DFT results

DFT-PBEsol gives disilicon dinitride oxide [Cmc2$_1$] an atomic volume of 12.0 Å³/atom. When it is measured, the volume is 11.76 Å³/atom (diffraction).
DFT-r2SCAN predicts that MgSnF6 [Fm-3m] has a m$_e$* of 0.63 m0.
DFT-PBEsol gives MgPb$_4$Se$_4$S [Immm] a transverse elastic wave velocity in the polycrystal of 1.979 km s⁻¹ and a Debye temperature derived from elastic moduli of 220.2 K.
SevenNet-l3i5 (machine-learned potential) gives Pb$_3$SnS$_4$ [C2/m] a minimum optical phonon frequency ω$_{min}$ at the Γ point (imaginary modes negative) of -29.95 cm⁻¹.
r2SCAN+D3(BJ) gives FrKBrCl [P2/m] a max. Γ phonon freq. (computed cell) of 142.4 cm⁻¹.
SevenNet-l3i5 (machine-learned potential) predicts that Cd$_2$BeS$_2$Te [I$\bar{4}$m2] has an atomic volume of 24.7 Å³/atom.
DFT-PBEsol predicts that Ti$_4$CSb$_2$P [P$\bar{3}$m1] has an elastic stiffness constant C$_{33}$ of 222.0 GPa, an elastic stiffness constant C$_{44}$ of 115.1 GPa and a Poisson's ratio (Hill) of 0.344.
SevenNet-l3i5 (machine-learned potential) predicts that Co$_4$FeNi$_3$ [Im$\bar{3}$m] (remark: without LO-TO splitting) has an ω$_{max}$(Γ) of 295 cm⁻¹.
DFT-PBEsol gives In2Al3As5 [I-4m2] a VRH shear modulus G of 33.51 GPa, an E$_{VRH}$ of 85.86 GPa, an elastic stiffness constant C$_{11}$ of 117.8 GPa, an elastic stiffness constant C$_{12}$ of 28.97 GPa and an elastic stiffness constant C$_{13}$ of 50.38 GPa.
DFT-HSE06 gives 2H-gold (-0.5% uniaxial strain along [11-20]) an atomic volume of 17.7 Å³/atom. In experiments on unstrained Au (P63/mmc), the volume is 17.77 Å³/atom (diffraction).
WC gives RbMgH$_2$F [P4/mmm] (+2.25% uniaxial strain along [110], other dimensions held) a theoretical E$_{gap}$ of 2.46 eV.
DFT-r2SCAN predicts that strontium hexafluoroplumbate [R$\bar{3}$] (remark: doubtful) has an orientationally averaged effective hole mass (harmonic average) of 3.552 m0.